* CH3Cl (space group Cmc21): HSE06+D3 lowest ω_opt(Γ) (< 0 if imaginary) 57.60 cm^-1
* ordered Hg0.5Zn0.5S (space group #33), +1% biaxial strain in the (001) plane: Stillinger-Weber (force field) energy difference ΔE with respect to the unstrained lattice 1.381 meV/atom, average in-plane stress (tensile positive) 0.948 GPa
* O4 Sb1 Sc1 (space group #65), +0.8% uniaxial strain along [010]: DFT (r2SCAN) lowest ω_opt(Γ) (< 0 if imaginary) 125.5 cm^-1, average lattice thermal conductivity at room temperature 34.60 W m⁻¹ K⁻¹, isotropic average of the lattice thermal conductivity tensor at room temperature in the absence of isotopic disorder 34.79 W m⁻¹ K⁻¹
* Al1 F4 Tl1 (space group #123): AFQMC cohesive energy per atom 4.776 eV per atom
* D022 VPd3 (space group #139), +1.5% shear strain between [100] and [001]: DFT (r2SCAN) lowest ω_opt(Γ) (< 0 if imaginary) 142.9 cm^-1
* Be1 Mg1 Te4 Zn2 (space group #160), -2.4% biaxial strain in the (10-10) plane: DFT (r2SCAN) (remark: without LO-TO splitting) highest Γ-point phonon frequency 485 cm^-1
* Cu2HgSiS4 (space group I-42m): DFT (LDA) mean atomic volume 18 A^3/atom
* Pb7 Te8 Zn1 (space group #47): PET-OMAD-S (machine-learned potential) (remark: doubtful: the cell is unstable against strain in DFT) compression modulus 42 GPa
* Au1 Nb2 Pt1 (space group #123): DFT-PBEsol ρ_0λ along c 11.90 10⁻¹⁶ Ω m², isotropic Poisson ratio (VRH) 0.315, longitudinal wave velocity of the polycrystalline aggregate 4.931 km/s, v_t (polycrystal) 2.565 km/s, Debye temperature from elastic constants 336.7 K
* Bi1 Ge1 Sb3 Si1 Zn2 (space group #1): BEEF-vdW DOS within ~0.2 eV of E_F 0.034 states/eV per atom
* Cs2 F6 K3 Li1 (space group #5): PET-MAD-S 1.6 (machine-learned potential) lowest ω_opt(Γ) (< 0 if imaginary) -115.4 cm^-1
* Rb2TiBr4Cl2 (space group I4/mmm): DFT (r2SCAN) mean atomic volume 31 A^3/atom
* ordered Mg0.25Hg0.75S (space group #215): hybrid DFT (HSE06) lowest ω_opt(Γ) (< 0 if imaginary) 26.80 cm^-1
* Al1 Nb1 O4 (space group #30), +2.4% uniaxial strain along [100]: hybrid DFT (HSE06) calculated electronic band gap 4.7 eV
* β-PbO2 (space group P42/mnm): HSE12s mean atomic volume 14 A^3/atom; vs experiment: volume = 13.87 Å³/atom (diffraction)
* IrPt2Pd (space group P4/mmm), on the lattice of CoPt2Pd: DFT-PBEsol (remark: doubtful) DOS within ~0.2 eV of E_F 1.605 states/eV per atom